Calculated properties

orthorhombic Sr3ZrHfTiO9 (Amm2, no. 38), -0.75% biaxial strain in the (100) plane by PET-OMAD-S (machine-learned potential) => volume 13 Å³ per atom
trigonal Al2Cu (P-3m1, no. 164), +4.5% biaxial strain in the (11-20) plane by DFT (PBEsol) => lowest optical phonon at the zone centre (negative if imaginary) 128.0 cm⁻¹
tetragonal ordered Ba0.5Ca0.5TiO3 (P4mm, no. 99) by DFT (PBE) (remark: doubtful) => electron effective mass 0.73 electron masses
InSbTe3 (Cm), at 2 GPa by DFT (PBEsol) => volume 33 Å³ per atom
rhombohedral BeGeAs2 (R3m, no. 160) by PBEsol+D3(BJ) (remark: doubtful: it includes the strain energy of another functional's geometry) => formation energy -0.1 eV per atom
WSn2 (P6422) by WC => computed band gap 0.0 eV
magnesium oxide (MgO), +3% uniaxial strain along [111], other dimensions held by PBEsol+D3 => computed smallest direct gap 4.092 eV; vs experiment: unstrained MgO (cubic, Fm-3m): band gap = 7.5 eV
orthorhombic SrCdPCl (Pmm2, no. 25), on the lattice of CaCdPCl by DFT (PBE) => density of states within about 0.2 eV of the Fermi level 0.087 states/eV per atom, shear modulus (Hill average) 16.33 GPa, Young's modulus (Hill average) 44.49 GPa, Poisson's ratio (Hill average) 0.363, longitudinal speed of sound in a polycrystal 4.080 km/s, transverse speed of sound in a polycrystal 1.895 km/s
tetragonal NbWCr2N2 (P4/nmm, no. 129), +1.5% biaxial strain in the (100) plane by DFT (PBEsol) => density of states within about 0.4 eV of the Fermi level 0.446 states/eV per atom, energy relative to the unstrained cell 8.338 meV/atom, mean in-plane stress, positive in tension 7.951 GPa
Fe2Pt3Ni3 (P-4m2) by DFT (PBEsol) (remark: doubtful: it includes the strain energy of another functional's geometry) => formation energy -0.1 eV per atom
trigonal WTaSe3Te (P3m1, no. 156) by DFT-LDA => computed band gap 0.0 eV
Ga2NTe (R-3m) by PET-OMat-S (machine-learned potential) => formation energy 0.2 eV per atom
tetragonal YNbO2S2 (P-4m2, no. 115) by SevenNet-l3i5 (machine-learned potential) => formation energy -1.6 eV per atom
cubic titanium nitride (TiN) (F-43m, no. 216) by SCAN => formation energy -1.6 eV per atom; vs experiment: TiN (face-centred cubic, Fm-3m): formation enthalpy = -336.6 kJ/mol (298 K)
rhombohedral C5SiN8 (R-3m, no. 166) by MACE-MPA-0+D3(BJ) (machine-learned potential) => formation energy 0.8 eV per atom
tetragonal LiScFe2O4 (P4/mmm, no. 123) by DFT (PBE) => density of states within about 0.2 eV of the Fermi level 0.454 states/eV per atom, spin polarisation near the Fermi level -58.79 %, largest spin moment on one atom 2.617 μB
tetragonal Ce2BiO2 (I4/mmm, no. 139) by DFT (PBE) => magnetic moment 0.2 μB per atom
monoclinic ordered Sn0.5Ge0.5Se0.75Te0.25 (Pm, no. 6), +2.25% shear strain between [010] and [001] by rev-vdW-DF2 => mean distance to the nearest neighbour 2.686 Å, shortest distance from Te to its first shell of neighbours 2.770 Å, longest distance from Te to its first shell of neighbours 2.958 Å
hexagonal RbLiO (P6_3/mmc, no. 194) by HSEsol => computed smallest direct gap 4.159 eV
awaruite (FeNi3) by DFT-LDA => magnetic moment 1.1 μB per atom; vs experiment: saturation moment per atom = 1.183 μB (magnetic induction)
tetragonal ZrCd (P4/nmm, no. 129) by DFT (PBE) => density 7.610 g/cm³, mean distance to the nearest neighbour 3.116 Å, lattice constant a 3.116 Å, lattice constant c 9.151 Å, mean distance from the Zr site to its 12 nearest neighbours 3.161 Å; vs experiment: a = 3.124, c = 8.75 Å (B11)
monoclinic ZrSSe (P2/m, no. 10) by PET-MAD-S 1.6+D3(BJ) (machine-learned potential) => volume 24 Å³ per atom
AlBSb2, 2D sheet by PBEsol+SOC => electron affinity 4.2 eV
trigonal magnesium orthosilicate (Mg2SiO4) (P-3m1, no. 164) by HSE06@PBE => computed smallest direct gap 6.599 eV; vs experiment: Mg2SiO4 (forsterite, Pnma): optical gap = 7.5 eV (single crystal, onset of absorption, possibly excitonic, band gap may be higher, optical transmission)
tetragonal ordered CdS0.5Se0.5 (P4/mmm, no. 123) by PBEsol+D3 => computed band gap 0.0 eV
B1 indium nitride by DFT (r2SCAN) (remark: without LO-TO splitting) => highest zone-center phonon 284 cm⁻¹; vs experiment: InN (F-43m): highest zone-centre phonon = 457 cm⁻¹ (film, Raman scattering)
aluminum arsenide (AlAs), +1.5% uniaxial strain along [111], other dimensions held by HSE06@PBE => computed smallest direct gap 2.590 eV; vs experiment: unstrained AlAs (F-43m): smallest direct gap = 3.02 eV (300 K)
monoclinic ordered Sn0.5Si0.5O2 (P2_1/c, no. 14), -1% uniaxial strain along [100] by TPSS => volume 10 Å³ per atom
tetragonal Ba2PbSnO6 (P4/mmm, no. 123) by DFT-LDA (remark: doubtful: it includes the strain energy of another functional's geometry) => formation energy -2.3 eV per atom
Zn2FeSi (Fm-3m), on the lattice of Co2FeSi by DFT (PBE) => computed band gap 0.0 eV
TaNb2VO10 (P-4) by DFT (PBEsol) => volume 14 Å³ per atom
tetragonal lanthanum oxyfluoride by DFT (PBE) => density 5.905 g/cm³, mean distance to the nearest neighbour 2.385 Å, lattice constant a 4.032 Å, lattice constant c 6.015 Å, mean distance from the F site to its 18 nearest neighbours 3.297 Å; vs experiment: a = 4.08, c = 5.798 Å (298 K, powder XRD); LaOF (CaF2 type, Fm-3m): density = 6 g/cm³ (X-ray density from lattice constants, X-ray diffraction)